We ran RPBE on A15 V3Si (Pm-3n) (compare: elements) and found that its volume in RPBE is 13.26 Å³ per atom, its formation energy in RPBE is -0.449 eV per atom and its largest moment on an atom in RPBE is 0.00 μB. Experimentally, it has a volume of 13.24 Å³/atom (diffraction) and a formation enthalpy of -36 kcal/mol (298 K).
When Mg2GeSiN4 (Pmn21) is calculated with r2SCAN, the binding energy of a hydrogen-like donor is 68.4 meV, the orbital radius of a hydrogen-like donor is 12.4 Å and the static permittivity that screens a point charge is 8.4.
When a (11-20)-oriented surface of Ti2TaMo2 (R-3m, rhombohedral) is calculated with RPBE, the adsorption energy of O by RPBE is -2.753 eV.
When FeGaO3 (R-3) is calculated with HSE06, the volume is 9.9 Å³ per atom.